DFT results

Q: What does r²SCAN0 give for ordered In0.5Ga0.5N [Cm, monoclinic]?
A: The calculated band gap E_g is 2.5 eV.
In experiments on In0.5Ga0.5N (alloy, wurtzite, P63mc), the band gap is 1.75 eV (film, 295 K, optical absorption).

Q: What does HSE06 give for Al2GaSb3 [Cm, monoclinic]?
A: The calculated band gap E_g is 1.4 eV.